DFT results

Task: estimate the PBE result for Ta1 Te4 W1 (P6̄m2).
Answer: density of states within about 0.2 eV of the Fermi level 0.541 states/eV per atom

Q: What does LDA give for Zr3Au (Pm-3n) (on the lattice of Ta3Au)?
A: The density of states within about 0.2 eV of the Fermi level is 0.938 states/eV per atom.

Q: What does PBE give for L10 NiFe (P4/mmm) (+2% biaxial strain in the (110) plane)?
A: The density of states within about 0.2 eV of the Fermi level is 0.629 states/eV per atom, the mean Fermi velocity is 4.579 10⁵ m/s, the spin polarisation near the Fermi level is -29.34 % and the largest spin moment on one atom is 2.574 μB.
In the lab, unstrained Fe0.5Ni0.5 (alloy, Fm-3m) shows an ordered moment of 2.54 μB (single crystal, for Fe, 300 K, disordered, neutron scattering).

Task: estimate the PBEsol result for a two-dimensional (2D) nanosheet of Ge1 S2 Se2 V1 (on the lattice of TiVS2Se2).
Answer: density of states within about 0.2 eV of the Fermi level 0.400 states/eV per atom and spin polarisation near the Fermi level 13.87 %

Task: estimate the PBEsol result for SrMn2As2 (P-3m1).
Answer: density of states within about 0.2 eV of the Fermi level 0.381 states/eV per atom and largest spin moment on one atom 3.443 μB
As measured, SrMn2As2 (P-3m1) has an ordered moment of 3.6 μB (trigonal CaAl2Si2-type, for Mn, neutron diffraction).

Q: What does PBE give for Au2 Cu2 Sb1 Sn1 (I4mm)?
A: The density of states within about 0.2 eV of the Fermi level is 0.311 states/eV per atom.

Task: estimate the r2SCAN+rVV10 result for Ge2Au2Te5 (P-3m1) (remark: doubtful).
Answer: density of states within about 0.2 eV of the Fermi level 0.406 states/eV per atom

Q: What does r2SCAN give for As1 Ga1 In1 Sb1 (R3m)?
A: The density of states within about 0.2 eV of the Fermi level is 0.035 states/eV per atom.

Q: What does PBEsol give for Ni1 Sn2 Zn1 (P3̄m1)?
A: The density of states within about 0.2 eV of the Fermi level is 0.384 states/eV per atom, the mean Fermi velocity is 8.910 10⁵ m/s, the shear modulus (Hill average) is 39.77 GPa, the Young's modulus (Hill average) is 103.6 GPa, the elastic constant C11 is 137.2 GPa and the elastic constant C12 is 71.04 GPa.

Q: What does r2SCAN give for GdScSi4 (I-4m2) (on the lattice of GdYSi4)?
A: The density of states within about 0.2 eV of the Fermi level is 0.410 states/eV per atom, the spin polarisation near the Fermi level is -0.08 % and the largest spin moment on one atom is 6.788 μB.

Task: estimate the PBE result for Ti2HfMoC4 (P2/m) (+1.2% uniaxial strain along [001]).
Answer: density of states within about 0.2 eV of the Fermi level 0.391 states/eV per atom, energy relative to the unstrained cell 2.246 meV/atom and uniaxial stress, positive in tension 5.454 GPa

Q: What does PBE give for Hf₂N (dihafnium nitride) (P4₂/mnm) (+2.25% biaxial strain in the (001) plane)?
A: The density of states within about 0.2 eV of the Fermi level is 0.412 states/eV per atom.

Task: estimate the TPSS result for Ba2 O6 Ru1 Ti1 (P4/mmm).
Answer: density of states within about 0.2 eV of the Fermi level 0.324 states/eV per atom, spin polarisation near the Fermi level 20.62 % and largest spin moment on one atom 0.732 μB

Q: What does PBE give for Au2GaSb (Pmn21) (on the lattice of Pt2GaSb)?
A: The density of states within about 0.2 eV of the Fermi level is 0.372 states/eV per atom.

Task: estimate the r2SCAN result for Au1 Ge1 Li2 (F4̄3m).
Answer: density of states within about 0.2 eV of the Fermi level 0.250 states/eV per atom and mean Fermi velocity 10.04 10⁵ m/s

Q: What does LDA+SOC give for Si2GeSn (R3m)?
A: The density of states within about 0.2 eV of the Fermi level is 0.074 states/eV per atom.